compound & space group & case & experimental value & method & remark & result \\
\hline
Mg6GeO8 & Fm-3m & +1.6% biaxial strain in the (001) plane, other dimensions held & - & r²SCAN & doubtful: two programs disagree under PBEsol & mh* (harmonic average over directions) 1.245 m_e \\
Au3Ca2P & R-3m & in the Ca2Rh3P lattice & - & r²SCAN & - & density of states within about 0.2 eV of the Fermi energy 0.314 states/eV per atom \\
KNbS2 & P-6m2 & - & - & MS2 & - & enthalpy of formation -1.31 eV per atom \\
Li & I4/mmm & - & Li (Im-3m): Poisson's ratio 0.35 (298 K, Hill average of elastic constants measured by nanoindentation), transverse speed of sound 2820 m/s (at 12 MHz); Li (bcc, Im-3m): longitudinal speed of sound 6030 m/s (293 K), Debye temperature 344 K & r²SCAN & - & C33 13.82 GPa; C44 11.79 GPa; Poisson's ratio from the Hill-averaged bulk and shear moduli 0.348; polycrystalline longitudinal elastic wave velocity vl 5.867 km/s; polycrystalline shear wave velocity 2.830 km/s; Debye temperature from elastic constants 343.5 K \\
ZnSrO2 & Cmcm & - & ZnSrO2 (Pnma): band gap 3.95 eV (nanostructure, optical absorption edge) & RS-DDH & - & theoretical VBM–CBM gap 4.55 eV \\
SrScAgTe3 & C2/m & - & - & HSE06 & - & theoretical VBM–CBM gap 0.91 eV \\
CS2 & P6_3/mmc & at 1.5 GPa & - & rVV10 & - & density of states within about 0.2 eV of the Fermi energy 0.701 states/eV per atom; H − H(Pnma) 1415 meV per atom \\
AlZn2AgTe4 & I-42m & - & - & r²SCAN+rVV10 & - & volume 29.2 A^3/atom \\